PBEsol run on FeMnLaGe₂ in I4̄m2, no. 119 finished: magnetic moment = 0.55 μB/atom
HSE06 run on L12-ordered CuAu₃, -4.5% uniaxial deformation along [111], cell otherwise fixed finished: calculated energy gap = 0.00 eV; vs measured: unstrained CuAu3 (ordered L1_2, Pm-3m): band gap = 0 eV (metallic, no gap)
r2SCAN+D3(BJ) run on 1T-PtS2 in P-3m1, +3.38% shear strain between [1-100] and [0001] finished: frequency of the lowest Γ-point optical mode (negative values denote imaginary frequencies) = 304.9 cm-1
HSE06 run on NbTaCN in Imm2, no. 44 finished: calculated energy gap = 0.00 eV
PBEsol run on SnAgNaMgS₄ in I4̄, no. 82 finished: frequency of the lowest Γ-point optical mode (negative values denote imaginary frequencies) = 47.91 cm-1, average ε∞ = 5.644, directionally averaged long-wavelength refractive index = 2.376
PBEsol run on RhLa₂C in Immm, no. 71 finished: frequency of the lowest Γ-point optical mode (negative values denote imaginary frequencies) = 44.76 cm-1, electron-phonon coupling parameter = 0.556, electron mean free path λ (300 K) = 3.611 nm
PBEsol run on Na2Pd3O4 in Immm, -2% uniaxial strain along [001] finished: frequency of the lowest Γ-point optical mode (negative values denote imaginary frequencies) = 78.11 cm-1
rVV10 run on AlCuRh in P3̄m1, no. 164 (remark: doubtful: it includes the strain energy of another functional's geometry) finished: formation energy from the elements = -0.53 eV/atom
LDA run on Sn₂ZrS₂Se₄ in P3m1, no. 156 finished: atomic volume = 23.5 Å³/atom
r2SCAN+rVV10 run on SnTlCl₃ in R3̄, no. 148 finished: frequency of the lowest Γ-point optical mode (negative values denote imaginary frequencies) = 34.94 cm-1
r2SCAN run on Ca2PtGaN in P4/mmm (remark: without LO-TO splitting) finished: highest-frequency Γ mode without LO–TO splitting = 733 cm-1
HSE06 run on HfSi in Cmcm, no. 63 finished: electronic density of states near the Fermi level (within about 0.2 eV) = 0.198 states/eV per atom
r2SCAN run on BeCsAs in P4/nmm, no. 129 (remark: doubtful: two programs disagree under PBEsol) finished: conduction-band effective mass = 0.44 m_e
r2SCAN run on PtZrGe in F4̄3m, no. 216, at p = 4.5 GPa finished: atomic volume = 19.1 Å³/atom; vs measured: PtZrGe (Pnma) at ambient pressure: volume = 16.91 Å³/atom (295 K, diffraction)
revTPSS run on ordered Al₃Mo₀.₅W₀.₅Co₂ in I4/mmm, no. 139 finished: electronic density of states near the Fermi level (within about 0.4 eV) = 0.570 states/eV per atom, spin polarization around the Fermi energy = 16.27 %, largest local magnetic moment (spin contribution) = 0.345 μ_B
rVV10 run on Ag₃Ir₂ in R3̄m, no. 166 finished: electronic density of states near the Fermi level (within about 0.2 eV) = 0.900 states/eV per atom